Task: estimate the r2SCAN result for rhombohedral MnSnF6 in R-3, no. 148.
Answer: bulk modulus 16 GPa

Task: estimate the Meep, on r2SCAN result for hexagonal Mg3Ir in P63/mmc, no. 194.
Answer: contrast of the mask's dense lines 96.2 % and mask's difference in best focus between two pitches 9.3 nm

Task: estimate the r2SCAN result for cubic In4SbP3 in P-43m, no. 215.
Answer: electronic permittivity by r2SCAN 11.55

Task: estimate the r2SCAN result for orthorhombic BaSi6ON8 in Imm2, no. 44.
Answer: energy of formation -1.54 eV per atom

Task: estimate the r2SCAN result for monoclinic Zn3SeS2 in Cc, no. 9.
Answer: lattice thermal conductivity along a at 300 K by the Boltzmann equation in r2SCAN 18.93 W/(m K), lattice thermal conductivity along b at 300 K by the Boltzmann equation in r2SCAN 16.52 W/(m K), lattice thermal conductivity along c at 300 K by the Boltzmann equation in r2SCAN 18.83 W/(m K), free path beyond which half of the heat is carried at 300 K by the Boltzmann equation in r2SCAN 229.3 nm, mean lattice thermal conductivity with one isotope of each element at 300 K by the Boltzmann equation in r2SCAN 18.88 W/(m K) and share of the heat-carrying phonons' scattering that is by four-phonon collisions at 300 K by the Boltzmann equation in r2SCAN 14.7 %

Q: What does r2SCAN+U give for cavoite (CaV3O7)?
A: The volume is 13.0 Å³ per atom.
As measured, CaV3O7 (Pnma) has a volume of 13.03 Å³/atom (287 K, diffraction).

Q: What does r2SCANh give for orthorhombic Pb2PtO4 in Pbam, no. 55?
A: The calculated least direct gap is 1.62 eV, the density is 9.69 g/cm³ and the energy above competing phases is -16 meV/atom.

Task: estimate the r2SCAN result for Ba3Y2O6 in I4/mmm.
Answer: energy of formation -3.24 eV per atom

Task: estimate the r2SCAN result for Th2Cu7Ga3 in P2/m.
Answer: resistivity at 300 K 25.7 μΩ cm

Q: What does HSE06 give for triclinic AgZrF6 in P-1, no. 2 (wavelength: 193)?
A: The refractive index at 193 nm on HSE06's bands is 1.51 and the birefringence at 193 nm on HSE06's bands is 0.152.

Task: estimate the r2SCAN, from the optical spectrum result for CaCu5-type LaNi5 in P6/mmm.
Answer: plasma energy of the free electrons 3.97 eV

Task: estimate the r2SCAN result for Fe10GaB3 in Fm-3m.
Answer: largest atomic moment 2.57 μB, magnetisation 1.82 T, size of the spin polarisation at Fermi level 26 % and lead of parallel spins over the best other order 162 meV per magnetic atom

Task: estimate the r2SCAN result for rhombohedral Zr4C3N in R-3m, no. 166 (spin-orbit: if heavy).
Answer: phonon-limited resistivity at 300 K along the best direction in r2SCAN, with any correction for spin-orbit coupling 11.46 μΩ cm, ratio of the highest to the lowest resistivity by direction in r2SCAN, with any correction for spin-orbit coupling 1.97, phonon-limited resistivity at 77 K by Ziman's formula in r2SCAN, with any correction for spin-orbit coupling 0.79 μΩ cm, rise of the phonon-limited resistivity with temperature at 300 K in r2SCAN, with any correction for spin-orbit coupling 0.500 % per K, Drude lifetime of the electrons at 300 K 18.71 fs and plasma energy in r2SCAN 4.37 eV

Task: estimate the r2SCAN result for monoclinic Li2ZnSnS4 in Pc, no. 7.
Answer: bulk modulus 42 GPa

Task: estimate the Boltzmann equation in r2SCAN result for wadsleyite (Mg2SiO4) in Imma.
Answer: share of the lattice thermal conductivity that is tunnelling between modes at 300 K by the Boltzmann equation in r2SCAN 4.23 %, ratio of the best direction's lattice thermal conductivity to the worst's at 300 K by the Boltzmann equation in r2SCAN 1.37, lattice thermal conductivity in its worst direction at 300 K by the Boltzmann equation in r2SCAN 17.80 W/(m K), mean width of the phonons, as a share of their frequency, at 300 K by the Boltzmann equation in r2SCAN 0.79 % and mean lattice thermal conductivity in r2SCAN at 300 K 20.3 W/(m K)
Experimentally, Mg2SiO4 (forsterite, Pnma) has a thermal conductivity of 5.12 W/(m K).

Q: What does DD-RSH-CAM give for DyGaO3 in Pnma (remark: 4f levels left out)?
A: The calculated band gap is 6.99 eV.